DFT results

crystal; symmetry; system; method; average volume per atom [Å^3/atom]; expt.
Br; I4/m, no. 87; -; PBEsol+D3(BJ); 32.0; Br (Cmce): volume = 33.99 Å³/atom (250 K, diffraction)
MnSe; P63/mmc; spins parallel; DFT (PBEsol); 17.3; MnSe (P63mc): volume = 24.70 Å³/atom (diffraction)
Mg2ScTaO6; R3, no. 146; -; DFT (r2SCAN); 11.0; -
TiV2CrN4; Imma, no. 74; ordered Imma structure with 46% unlike-atom pairs; DFT (PBEsol); 8.7; -
La6C2SnSb; Fm-3m, no. 225; -; hybrid DFT (HSE06); 28.1; -
Ti5Cu6Al; Immm; -; HSE12; 14.3; -
C14H6Br2O2; P-1, no. 2; P = 4 GPa; HSE06+D3(BJ); 9.8; C14H6Br2O2 (P-1) at ambient pressure: volume = 11.91 Å³/atom (100 K, diffraction)
KCrS2O8; P-3, no. 147; -; OFR2; 12.8; -
TiMoReSe6; Cm, no. 8; (010) biaxial strain, ε = -2.4%; r2SCAN+rVV10; 20.1; -
SrAu2Ga2; P4/nmm, no. 129; P = 4 GPa; PET-OMat-S (machine-learned potential); 21.0; -
W3Mo5; Imm2, no. 44; -; DFT (PBEsol); 15.5; -
NiInSn; F-43m, no. 216; -; DFT (r2SCAN); 19.6; -